DFT results

With DFT-PBEsol, we obtain for ZrTeO4 (Cmmm, No. 65) a lattice constant a of 6.980 Å, a lattice constant b of 7.031 Å, a lattice constant c of 3.307 Å, a density of 5.788 g/cm³ and a mean distance to the nearest neighbour of 2.112 Å. Calculations on YNbPtZn intermetallic (Pm, No. 6) (ε_biax = -0.5% in the (001) plane) with DFT-PBE yield a lattice constant a of 3.394 Å, a lattice constant b of 4.435 Å, a lattice constant c of 5.285 Å, a density of 9.438 g/cm³, a mean distance to the nearest neighbour of 2.701 Å and a shortest distance from Nb to its first shell of neighbours of 2.634 Å. Calculations on PdNi3 intermetallic (Cmmm, No. 65) (+0.5% [001] uniaxial strain) with DFT-PBE yield a lattice constant a of 5.150 Å, a lattice constant b of 7.180 Å, a lattice constant c of 2.633 Å, a density of 9.636 g/cm³, a mean distance to the nearest neighbour of 2.572 Å and a shortest distance from Ni to its first shell of neighbours of 2.572 Å. In the lab, unstrained Bi2Te3 (rhombohedral tetradymite, R-3m) shows a = 4.385, c = 30.497 Å (300 K, hexagonal setting, neutron powder diffraction). In the lab, unstrained Bi2Te3 (tellurobismuthite, Bi2Te2S type, R-3m) shows a density of 7.862 g/cm³ (298 K, X-ray diffraction). Calculations on bismuth telluride (Bi2Te3) (R-3m, No. 166) (ε_biax = +1.5% in the (0001) plane) with PBE+D3(BJ) yield a lattice constant a of 4.450 Å, a lattice constant c of 29.64 Å, a density of 7.848 g/cm³, a mean distance to the nearest neighbour of 3.115 Å, a shortest distance from Bi to its first shell of neighbours of 3.081 Å and a longest distance from Bi to its first shell of neighbours of 3.250 Å.